Crystal & Symmetry & System & Method & Remark & Result & experiment \\
\hline
Ge$_7$Si$_3$ & R3m & - & PBE & - & lattice constant a 4.012 Å; lattice constant c 49.09 Å & - \\
KNaAg$_2$Se$_2$ & Cm & - & PBE & - & hole mass (harmonic mean over directions) 0.687 m_e & - \\
WSiC$_2$ & R3m & neutral vacant Si site, 28-atom cell, from the pure elements & PET-OMAD-S (machine-learned potential) & - & formation energy 4.30 eV & - \\
Ge$_3$Si(11$\bar{2}$0) surface & R3m & 10.0 Å film, hydrogen-capped & PBEsol & - & calculated band gap 0.91 eV & - \\
HfSiC$_2$(11$\bar{2}$0) surface & R3m & 11.5 Å film & PBEsol & - & mean distance to the nearest neighbour 1.932 Å; distance between the film's outermost nuclei 10.21 Å; shortest distance between two atoms 1.811 Å & - \\
WMoS$_2$Se$_2$ & P$\bar{6}$m2 & neutral vacant Se site, 24-atom cell & HSE06@PBE & - & calculated widest gap near the Fermi level 0.873 eV; calculated gap between filled and empty levels 0.873 eV & WMoS2Se2 (alloy, P63/mmc): optical gap = 1.74 eV (nanostructure, UV-Vis absorbance) \\
HfVSe$_4$ & P2/m & free-standing 2D crystal, 1 layer & PBE+D3(BJ) & - & magnetic moment 0.19 μB/atom & - \\
Y$_2$Sc$_2$AlInN$_6$ & P2/m & - & PBEsol & - & density 5.637 g/cm³; mean distance to the nearest neighbour 2.258 Å; lattice constant a 5.651 Å; lattice constant b 3.277 Å; lattice constant c 7.851 Å; β of the conventional cell 90.21 ° & - \\
SnGeSi2O8 & C2 & - & RPBE & - & electron effective mass 0.66 m_e & - \\
MoSeTe & R3m & free-standing 2D crystal, 3 layers & optB88-vdW & doubtful & ionization potential 3.77 eV & - \\
MgCd$_2$Cl$_6$ & P$\bar{3}$1m & free-standing 2D crystal, 1 layer & r2SCAN+D3(BJ) & doubtful & hole mass (harmonic mean over directions) 1.485 m_e & - \\
PtPdSi & P31m & neutral vacant Pd site, 27-atom cell & PBE & - & mean outward shift of the defect site's first shell of neighbours -0.015 Å; largest shift of a host atom 0.122 Å & - \\
columbite TiO$_2$(100) surface & - & 4.5 Å film & LDA & - & mean distance to the nearest neighbour 1.781 Å; distance between the film's outermost nuclei 4.298 Å; shortest distance between two atoms 1.769 Å & - \\
Si4C3Sn & P3m1 & - & WC & - & density of states within about 0.4 eV of the Fermi level 0.135 states/eV per atom & - \\
CdHgZnTe$_3$ & P3m1 & - & PBEsol & - & lowest optical phonon at the zone centre (negative if imaginary) 22.65 cm⁻¹ & - \\
LiBiCl$_4$ & C2/m & free-standing 2D crystal, 2 layers & PBE+D3 & - & calculated smallest direct gap 3.025 eV & - \\